WCoPt (Imm2), +2% uniaxial strain along [010] / GGA-PBEsol / D(E) averaged from about 0.2 eV below to about 0.2 eV above EF: 0.817 states/eV per atom / mean Fermi velocity ⟨vF⟩: 3.919 10⁵ m/s / energy relative to the unstrained structure: 3.600 meV atom⁻¹ / σ (uniaxial, tension positive): 4.363 GPa
YNiC2 (Amm2, #38) / SG4 / calculated bandgap: 0.0 eV
FeCoGe4 (Cmmm) / GGA-PBEsol / D(E) averaged from about 0.4 eV below to about 0.4 eV above EF: 0.498 states/eV per atom / spin polarisation near the Fermi level: 9.15 % / largest single-site spin moment (m_max): 0.258 μ_B
tetragonal strontium molybdate, +0.75% biaxial strain in the (001) plane / GGA-PBEsol / V/N: 14 Å³ per atom; vs expt.: unstrained SrMoO4 (I41/a): volume 14.59 Å³/atom (diffraction)
Zn2Cu (P4/nmm, #129), -1.2% biaxial strain in the (001) plane / HISS / V/N: 14 Å³ per atom
In2GaAl2Sb5 (R3m, #160) / r²SCAN / cell parameter a: 4.467 angstrom / cell parameter along the c axis: 54.81 angstrom / volumetric mass density: 5.060 g/cm³ / average nearest-neighbor distance: 2.708 angstrom / shortest bond length from Ga to its first coordination sphere: 2.666 angstrom / maximum distance from Ga to its first-shell neighbors: 2.713 angstrom
CrNi (P4/mmm) / SOGGA11 / heat of formation: 0.1 eV/atom
SrPd2SiSb (I4mm) / r²SCAN (remark: without LO-TO splitting) / highest-frequency Γ mode without LO–TO splitting: 275 1/cm
Mg2Zn3CdSe2Te4 (C2) / GGA-PBEsol / bulk modulus: 47 GPa
CdTiTa (P4/nmm, #129) / GGA-PBEsol / bulk modulus: 116 GPa
AgCuTl2S4 (I-42m) / HSE / calculated Eg (direct): 0.198 eV
Ca3SeC3 (Cmmm, #65), +1% uniaxial strain along [010] / vdW-DF-C09 (remark: without LO-TO splitting) / highest-frequency Γ mode without LO–TO splitting: 1659 1/cm
BaPbLu4O8 (Amm2, #38) / r²SCAN / lowest zone-center optical phonon frequency (negative if imaginary): 13.42 1/cm / one-third of the trace of the high-frequency dielectric tensor: 4.540 / polarization-averaged long-wavelength refractive index: 2.131
AgAuInBS4 (I-4, #82) / PET-MAD-S 1.6 (machine-learned potential) / heat of formation: -0.4 eV/atom
TiAu5 (P-62m) / OFR2 (remark: doubtful: the average over energy may be far from the value at the Fermi level itself, and can even change the other way) / D(E) averaged from about 0.2 eV below to about 0.2 eV above EF: 0.644 states/eV per atom
InGaSb2 (Pmc21) / PET-MAD-S 1.6 (machine-learned potential) / bulk modulus: 45 GPa